Simulation summary

Compound & Symmetry & System & experiment & Functional & Remark & Result \\
\hline
In3GaAlP5 & Imm2 & under +5.4% shear between [100] and [010] & - & AM05 & - & orientationally averaged effective hole mass (harmonic average) 0.195 m₀ \\
ScCrO3 & R3c & FM & ScCrO3 (Pnma): ordered moment = 2.7 μB (for Cr, 1.5 K, neutron powder diffraction) & PBE & - & largest on-site spin moment 2.786 Bohr magnetons \\
HfZrTi2O8 & C222 & -1% biaxial strain in the (100) plane & - & GLLB-SC & doubtful & me* 1.04 m₀ \\
Pb2TiCrO6 & P4/mmm & - & - & LDA & doubtful: it includes the strain energy of another functional's geometry & formation energy from the elements -2.24 eV atom⁻¹ \\
ReSSe & P63mc & - & - & LDA & - & formation energy from the elements -0.32 eV atom⁻¹ \\
SiGe & P63/mmc & - & - & PBEsol & - & N(EF) 0.354 states/eV per atom; mean magnitude of the group velocity on the Fermi surface 11.29 10⁵ m/s; ΔE relative to Cm 265.6 meV per atom \\
CdPb3O4 & - & 2D slab & - & PBEsol & - & calculated Eg^dir 2.372 eV \\
cinnabar-type CdTe & - & - & CdTe (F-43m): Debye temperature = 158 K (from elastic constants, from measured elastic constants) & Stillinger-Weber (force field) & - & Debye temperature (elastic) 104.1 K \\
Al6NP5 & C222 & - & - & SevenNet-0 (machine-learned potential) & - & volume per atom 18.6 Å^3/atom \\
Cu2ZnGeTe4 & I-42m & -1% biaxial strain in the (100) plane & - & PBE+D3(BJ) & - & volume per atom 27.1 Å^3/atom \\
cubic InN & - & - & InN (P63mc): Debye temperature = 660 K (298 K) & PBE & - & transverse elastic wave velocity in the polycrystal 2.807 km/s; Debye temperature (elastic) 371.2 K \\
Li7TaS6 & R3 & - & - & MACE-MPA-0 (machine-learned potential) & - & minimum optical phonon frequency ω_min at the Γ point (imaginary modes negative) 93.82 cm⁻¹ \\
Cd5ZnS6 & R3 & biaxially strained by -3% in the (0001) plane & - & PBEsol & - & me* 0.13 m₀ \\
TlGaSeTe & P4mm & - & - & MACE-MPA-0 (machine-learned potential) & - & volume per atom 26.7 Å^3/atom \\
HfTiZr2O8 & I-42m & biaxially strained by +1.5% in the (110) plane & - & GW (G0W0 from PBE) & - & calculated Eg^dir 5.363 eV \\
BiSbSeTe2 & Imm2 & - & - & PBEsol & - & density of electronic states g(E) within roughly 0.2 eV on either side of the Fermi level 0.647 states/eV per atom \\